DFT results

Calculations on intermetallic HfNi3 [Pmmn] with GGA-PBEsol yield a formation energy of -0.48 eV/atom. As measured, HfNi3 (P63/mmc) has a formation enthalpy of -200 kJ/mol.

Calculations on Zr2IrCo3 [R-3m] with LAK (remark: doubtful: it includes the strain energy of another functional's geometry) yield a formation energy of -0.19 eV/atom.

With r²SCAN, we obtain for Sc2TeSe [Cm] a volume of 23.2 Å³/atom.

Calculations on ScMnAsO [P4/nmm] (up-up-down-down spin configuration) with r²SCAN (remark: doubtful: it includes the strain energy of another functional's geometry) yield an energy relative to the parallel start of -172.3 meV per Mn atom.

Calculations on Cs2SnCl5Br [I4mm] (same cell size and shape as Cs2GeCl5Br) with r²SCAN+D3(BJ) yield a mean electron effective mass of 0.52 m_e.

Calculations on C9H5N [P-1] (ε_biax = +0.75% in the (001) plane) with r²SCAN+D3(BJ) yield a volume of 10.9 Å³/atom. In experiments on unstrained C9H5N (P-1), the volume is 11.28 Å³/atom (120 K, diffraction).

With HSE, we obtain for magnesium scandium oxide (Mg2Sc6O) [Fm-3m] ((110) plane strained biaxially by -4.5%, remaining dimensions unchanged) a density of states within about 0.2 eV of the Fermi level of 0.662 states/eV per atom, an energy relative to the unstrained cell of 48.35 meV/atom and a mean in-plane stress, positive in tension of -9.128 GPa.

Calculations on CuCd2GaTe4 [I-42m] with LAK (remark: doubtful: it includes the strain energy of another functional's geometry) yield a formation energy of -0.47 eV/atom.

Calculations on scandium iridium palladium silicide (Sc2Ir3PdSi4) [P-4m2] with r²SCAN (remark: without LO-TO splitting) yield a highest zone-center phonon frequency of 488 cm-1.

With SevenNet-l3i5 (machine-learned potential), we obtain for Nb2Ti3Cu4 [P-3m1] (on the lattice of Nb2Ti3Mo4) an elastic constant C44 of 21.13 GPa, a Poisson's ratio (Hill average) of 0.387, a longitudinal speed of sound in a polycrystal of 4.210 km/s, a transverse speed of sound in a polycrystal of 1.808 km/s and an elastic Debye temperature of 238.0 K.

Calculations on platinum palladium sulfide (Pt5PdS12) [C2/m] with r²SCAN+D3(BJ) yield a mean distance from the S site to its 3 nearest neighbours of 2.385 Å.

With r²SCAN, we obtain for intermetallic Hf4TiAl3 [Fmmm] (ε_biax = +3% in the (001) plane) a longest distance from Ti to its first shell of neighbours of 3.170 Å and a strain normal to the (001) plane of -2.943 %.

Calculations on C44H34N2O6 [P-1] with rVV10 yield a volume of 9.0 Å³/atom. Experiment gives it a volume of 9.26 Å³/atom (150 K, diffraction).

Calculations on GaB5N3As3 [Cm] with GFN1-xTB (tight binding) yield a density of states within about 0.4 eV of the Fermi level of 0.079 states/eV per atom.

Calculations on intermetallic Ti2NbCu12 [I4/m] (under an applied pressure of 15 GPa) with PET-OMat-S (machine-learned potential) yield a volume of 11.8 Å³/atom.

With PET-OMat-S (machine-learned potential), we obtain for HfMo2Mn [F-43m] a formation energy of -0.03 eV/atom.

With r²SCAN, we obtain for barium nickelate [P63mc] ((10-10) plane strained biaxially by +2%, remaining dimensions unchanged) (remark: doubtful) a mean electron effective mass of 1.66 m_e.

With SCAN+rVV10, we obtain for 1T-TiSeS a volume of 20.7 Å³/atom.

With GGA-PBEsol, we obtain for intermetallic Fe2NiPd [P4/nmm] (remark: without LO-TO splitting) a highest zone-center phonon frequency of 303 cm-1.

With PET-OMat-S (machine-learned potential), we obtain for USiS [P4/nmm] a volume of 18.8 Å³/atom. As measured, it has a volume of 19.59 Å³/atom (diffraction).

Calculations on ScSiGeTaO8 [I-4m2] (ε_biax = +2.4% in the (001) plane) with r²SCAN+rVV10 (remark: doubtful) yield a mean electron effective mass of 2.38 m_e.

Calculations on pyrite-type platinum pernitride (ε_biax = -0.5% in the (111) plane) with DFT-LDA (remark: doubtful) yield a mean electron effective mass of 0.83 m_e.

With PET-OMat-S (machine-learned potential), we obtain for intermetallic GdPdAl [Pnma] (remark: without LO-TO splitting) a highest zone-center phonon frequency of 258 cm-1.

Calculations on Cu2CdSiSe2Te2 [Fmm2] with TM yield a calculated smallest direct gap of 0.422 eV.

Calculations on PbCd2Se2Te [P3m1] (same cell size and shape as PbSn2Se2Te) with rSCAN yield a calculated band gap of 0.44 eV.

Calculations on silver lanthanum gallium oxide (Ag3LaGa2O6) [C2/m] (uniaxially strained by -1% along [100]) with PET-OMat-S (machine-learned potential) yield an energy relative to the unstrained cell of 0.560 meV/atom and a uniaxial stress, positive in tension of -1.235 GPa.

Calculations on Cu3AsS4 [I-42m] (under an applied pressure of 6 GPa) with r²SCAN yield a lattice constant a of 5.149 Å, a lattice constant c of 10.26 Å, a density of 4.810 g/cm³, a mean distance to the nearest neighbour of 2.222 Å, a shortest distance from S to its first shell of neighbours of 2.217 Å and a longest distance from S to its first shell of neighbours of 2.247 Å. When Cu3AsS4 (I-42m) at ambient pressure is measured, a = 5.289 Å. When Cu3AsS4 (luzonite, I-42m) at ambient pressure is measured, the density is 4.4 g/cm³.

With HSE, we obtain for barium silver aluminum fluoride (BaAgAlF6) [P312] (under an applied pressure of 1.5 GPa) a calculated smallest direct gap of 5.107 eV.

Calculations on intermetallic Zr3FeCu [Fmmm] with PET-OMat-S (machine-learned potential) yield a formation energy of -0.12 eV/atom.

With HSE, we obtain for intermetallic Ru2Rh3Ag3 [Pmm2] a net magnetic moment of 1.00 μB/atom.

With HSE, we obtain for zircon-type hafnium silicate (uniaxially strained by +1% along [001]) a volume of 10.7 Å³/atom. In experiments on unstrained HfSiO4 (I41/amd), the volume is 10.73 Å³/atom (diffraction).

Calculations on NaHfPO5 [C2/c] with SevenNet-0+D3(BJ) (machine-learned potential) yield a bulk modulus of 78 GPa.